Calculated properties

Task: estimate the LDA result for CaZn2N2 (P-3m1).
Answer: lattice constant a 3.383 Å and lattice constant c 5.868 Å
In experiments on it, a = 3.464, c = 6.01 Å (powder X-ray diffraction).

Q: What does PBE give for cuprostibite (Cu₂Sb)?
A: The lattice constant a is 4.038 Å and the lattice constant c is 6.130 Å.
As measured, it has a = 3.97, c = 6.07 Å (γ (C38)).

Task: estimate the RPBE result for filled skutterudite CeFe4P12 (Im-3).
Answer: lattice constant a 7.833 Å
Experimentally, CeFe4P12 (Im-3) has a = 7.792 Å (filled skutterudite, X-ray diffraction).

Q: What does rev-vdW-DF2 give for A15 Zr3Au (Pm-3n)?
A: The lattice constant a is 5.482 Å.
When it is measured, a = 5.482 Å (A15).

Task: estimate the PBE0 result for cubic Ni₂NbSn (Fm-3m).
Answer: lattice constant a 6.131 Å
In the lab, it shows a = 6.162 Å (AlCu2Mn type, powder).

Q: What does PBE+D3 give for hexagonal MnPtGa (P6₃/mmc)?
A: The lattice constant a is 4.305 Å and the lattice constant c is 5.423 Å.
Experiment gives MnPtGa (P63/mmc) a = 4.334, c = 5.583 Å (single crystal, 300 K, single-crystal X-ray diffraction).

Task: estimate the AM05 result for perovskite EuTiO₃ (Pm-3m).
Answer: lattice constant a 3.881 Å
In experiments on it, a = 3.89 Å (cubic perovskite).

Task: estimate the r2SCAN-L result for MgCu2 (Fd-3m).
Answer: lattice constant a 6.990 Å
In the lab, it shows a = 7.08 Å (C15).